Calculated properties

We ran PET-OMAD-S (machine-learned potential) on α-Ti (P6_3/mmc) (-2.4% biaxial strain in the (0001) plane) and found that its V/N is 16.3 A^3/atom. In the lab, unstrained Ti (P63/mmc) shows a volume of 17.66 Å³/atom (diffraction). When rhombohedral Al4C3 (-0.5% biaxial strain in the (0001) plane) is calculated with DFT-PBEsol, the perpendicular strain ε⊥ along the (0001) normal is 0.149 %.